Computed values

Formula, Space group, System, Theory, Remark, Result, observed
FeNiB, Ima2, -, DFT (PBEsol), -, ΔHf -0.3 eV per atom, -
Ti₂CN, R3̄m, "neutral C on the N site (C_N), 28-atom cell, from the pure elements", DFT (LDA), -, formation energy 2.5 eV, -
AuIn2, Fm-3m, "(110) surface, 11.6 Å film", DFT (r2SCAN), -, calculated bandgap 0.0 eV, "bulk AuIn2 (Fm-3m): band gap = 0 eV (a metal, no gap)"
TiSi, Cmmm, "In on the Si site (In_Si), under +0.8% of biaxial strain in the (010) plane, 1 in 16", DFT (PBE), -, density of states within about 0.4 eV of the Fermi energy 0.609 states/eV per atom, -
CaCuP(112̄0) slab, P6₃/mmc, 8.1 Å film, rev-vdW-DF2, -, IP 3.9 eV, -
ordered Zr₀.₅Ti₀.₅N(112̄0) slab, P6̄m2, 9.2 Å film, DFT (PBE), -, surface energy per unit area 2.4 J/m^2, -
BiTeCl, P6₃mc, "two-dimensional structure, 3 layers", PBE+D3(BJ), -, cleavage energy 0.4 J/m^2, -
Cu2Sb-type MnAlGe, P4/nmm, "neutral Al vacancy, 24-atom cell", DFT (PBEsol), -, average outward movement of the atoms coordinating the defect site -0.050 Å; maximum change in position of a host atom 0.127 Å, -
B4P3N, P-43m, -, PET-OMAD-S (machine-learned potential), -, bulk modulus 193 GPa, -
TiSn3Se8, P-3m1, "neutral Sn vacancy (site 2 of 2), 36-atom cell, from the pure elements", PET-OMAD-S (machine-learned potential), doubtful: it includes the strain energy of another functional's geometry, formation energy 2.7 eV, -
NiAs-type IrSn, -, -, DFT (r2SCAN), -, density of states within about 0.2 eV of the Fermi energy 0.364 states/eV per atom; Fermi-surface average of vF 8.362 10⁵ m/s, -
CaAl₂Si₂, P3̄m1, under +1% of biaxial strain in the (0001) plane, DFT (PBE), -, density of states within about 0.4 eV of the Fermi energy 0.146 states/eV per atom, -
ordered Ga₀.₆Al₀.₄As₀.₄Sb₀.₆, R3m, "Ge on the Ga site (Ge_Ga) (site 3 of 3), 16.7% Ge", DFT (PBE), -, a-axis lattice constant 4.280 Å; unit-cell edge length c 52.39 Å; average nearest-neighbor distance at the 4-coordinate dopant site 2.707 Å; atomic volume change ΔΩ/Ω0 1.348 %, -
Cd2SnO4, Pbam, "(010) surface, 14.9 Å film", DFT (PBEsol), -, IP 5.9 eV, -
In₃NPAs, Cm, -, DFT (PBE), -, arithmetic mean of the Voigt and Reuss shear moduli 31.75 GPa; modulus of elasticity (Hill average) 82.34 GPa; Poisson's ratio (Voigt–Reuss–Hill average) 0.297; Vickers hardness (empirical model) 4.795 GPa; longitudinal acoustic velocity (polycrystalline average) 4.470 km s⁻¹; shear sound speed (polycrystalline) 2.403 km s⁻¹, -
WMoC2, P-6m2, -, DFT (r2SCAN), -, mean atomic volume 10 A^3/atom, -
CdZrO₃, R3c, -, DFT (PBEsol), -, mean atomic volume 13 A^3/atom, -
ScZnInO4, R3m, "neutral Sc-on-In antisite, 28-atom cell", optB88-vdW, -, calculated widest band gap in the vicinity of the Fermi level 1.994 eV; calculated energy gap between occupied and unoccupied states 1.994 eV, -
Li₃PS₄, I4̄2m, -, r2SCAN+rVV10, -, mean atomic volume 19 A^3/atom, -
orthorhombic NiSi(001) slab, Pnma, 5.5 Å film, MACE-MPA-0 (machine-learned potential), -, surface energy per unit area 1.8 J/m^2, -
RbScO₂(112̄0) slab, P6₃/mmc, 4.9 Å film, DFT (r2SCAN), doubtful: it includes the strain energy of another functional's geometry, surface energy per unit area 1.0 J/m^2, -
SrGaAl, P6̄m2, -, DFT (PBEsol), -, density of states within about 0.2 eV of the Fermi energy 0.537 states/eV per atom; Fermi-surface average of vF 4.729 10⁵ m/s, -
Ca₂CuO₂Br₂, -, "neutral vacant Br site (Va_Br) in a sheet, 28-atom cell", DFT (PBEsol), doubtful, density of states within about 0.4 eV of the Fermi energy 0.086 states/eV per atom, -
rhombohedral SbI₃, R3̄, -, PBE+D3(BJ), -, mean atomic volume 40 A^3/atom, volume = 42.20 Å³/atom (diffraction)
1T-TiSe2, P-3m1, "sheet, 2 layers", r2SCAN+D3(BJ), -, cleavage energy 0.4 J/m^2, -
W2Mo, C2/m, -, DFT (PBE), -, density of states within about 0.2 eV of the Fermi energy 0.512 states/eV per atom, -
Ge₂Si(100) slab, C2/m, "5.9 Å film, hydrogen-capped", DFT (PBEsol), -, surface energy referenced to the bulk and molecular H₂ 0.275 J/m^2, -
HfTaPd₂Si₄, Pm, "Pt on the Pd site (Pt_Pd) (site 1 of 2), under -1% of biaxial strain in the (100) plane (on the ordered crystal's own axes), 25% Pt", DFT (PBE), -, density of states within about 0.4 eV of the Fermi energy 0.376 states/eV per atom, -
Y₂Sc₃N₅(100) slab, C2/m, 9.5 Å film, DFT (PBEsol), -, average nearest-neighbor distance 2.135 Å; slab thickness d between the centres of the outermost atoms 8.207 Å; shortest interatomic distance 1.989 Å, -
LuTaO₄, P2/c, -, DFT (PBE), -, calculated widest band gap in the vicinity of the Fermi level 4.371 eV; calculated energy gap between occupied and unoccupied states 4.371 eV, -
rock-salt PbS(001) slab, Fm3̄m, 17.5 Å film, GLLB-SC, -, calculated lowest direct bandgap 1.762 eV, "bulk PbS (rocksalt, Fm-3m): smallest direct gap = 0.41 eV (300 K, direct)"
InP₃O₉, Cc, -, mBJ, doubtful, mh* (harmonic average over directions) 3.810 m_e, -